Simulation summary

| Formula | Space group | Case | Functional | Remark | Result | experiment |
|---|---|---|---|---|---|---|
| Al2Au2SeS3 | P1, no. 1 | - | PBEsol | - | mean electron effective mass 0.27 m_e | - |
| InIrTiSr | F-43m, no. 216 | - | r²SCAN | - | lowest optical phonon at the zone centre (negative if imaginary) 105.3 cm⁻¹ | - |
| AuCs2Br | P4/mmm, no. 123 | - | LDA | - | mean electron effective mass 0.29 m_e | - |
| ZnLiSeCl | R3m, no. 160 | - | PBEsol | - | static dielectric constant 7.2 | - |
| Ga3SbS3 | Cm, no. 8 | - | PBEsol | - | volume 24.8 Å³/atom | - |
| ZnTl2SiTe4 | I-42m, no. 121 | - | vdW-DF-cx | - | theoretical band gap 0.42 eV | - |
| Au4ZrMg3 | Im-3m, no. 229 | at the lattice parameters of Mg3ZrIr4 | LDA | - | density of states within about 0.2 eV of the Fermi level 0.513 states/eV per atom | - |
| Al2In3NSb4 | Imm2, no. 44 | - | SevenNet-l3i5 (machine-learned potential) | without LO-TO splitting | highest zone-center phonon frequency 620 cm-1 | - |
| ZrNb2Mg2 | I4/mmm, no. 139 | - | r²SCAN | - | density 5.365 g/cm³; mean distance to the nearest neighbour 2.883 Å; lattice constant a 2.883 Å; lattice constant c 24.26 Å; mean distance from the Nb site to its 12 nearest neighbours 3.060 Å | - |
| MoTiSSe3 | P3m1, no. 156 | under biaxial strain of +1.6% in the (0001) plane | r²SCAN+D3(BJ) | - | density of states within about 0.2 eV of the Fermi level 0.370 states/eV per atom; energy relative to the unstrained cell 6.715 meV/atom; mean in-plane stress, positive in tension 3.172 GPa | - |
| BiNb2K3O9 | P-3m1, no. 164 | - | PBEsol | - | lowest optical phonon at the zone centre (negative if imaginary) 99.14 cm⁻¹; mean electronic relative permittivity 6.055; long-wavelength refractive index (mean over directions) 2.461 | - |
| B1 indium arsenide | - | -3% uniaxial deformation along [110] | HISS | - | volume 22.3 Å³/atom | unstrained InAs (F-43m): volume 27.79 Å³/atom (diffraction) |
| CsAlF4 | P4/mmm | - | HSE06+BSE | - | binding energy of the lowest direct exciton 1.406 eV; energy of the lowest bright exciton 8.457 eV; refractive index at 589 nm with excitons 1.541 | - |
| WBaSe4 | I41/a, no. 88 | - | evGW0@PBEsol | - | theoretical smallest direct gap 2.291 eV | - |
| Sb4Se3 | Pnma, no. 62 | pressurized to 1.5 GPa | vdW-DF-cx | - | theoretical band gap 0.79 eV | - |
| VCrPt4 | Pmmm | -3% uniaxial strain along [010] | HSE06 | - | theoretical band gap 0.00 eV | - |
| MoHf3 | Immm, no. 71 | - | AM05 | - | density of states within about 0.2 eV of the Fermi level 0.954 states/eV per atom; mean Fermi velocity 3.697 10⁵ m/s | - |
| Pb5SrTe6 | C2/m, no. 12 | under biaxial strain of +3% in the (010) plane | r²SCAN | without LO-TO splitting | highest zone-center phonon frequency 119 cm-1 | - |
| ZnHg3Se2Te2 | R3m, no. 160 | - | HSE06 | - | theoretical band gap 0.00 eV | - |
| Mn2CSb | P63/mmc, no. 194 | - | r²SCAN | without LO-TO splitting | highest zone-center phonon frequency 552 cm-1 | - |
| In4Cu3 | Cmmm, no. 65 | at the lattice parameters of Rh3In4 | HSE06 | - | theoretical band gap 0.00 eV | - |
| VInCaF6 | P312, no. 149 | - | PBEsol | without LO-TO splitting | highest zone-center phonon frequency 488 cm-1 | - |
| AuLuGe | P63mc, no. 186 | -1% uniaxial deformation along [1-100] | PBEsol | - | volume 19.4 Å³/atom | unstrained AuLuGe (P63mc): volume 19.68 Å³/atom (diffraction) |
| Au4Pt | I4/m, no. 87 | - | r²SCAN | - | lattice constant a 6.442 Å; lattice constant c 4.098 Å; density 19.20 g/cm³; mean distance to the nearest neighbour 2.871 Å; mean distance from Pt to its 12 nearest neighbours 2.882 Å | - |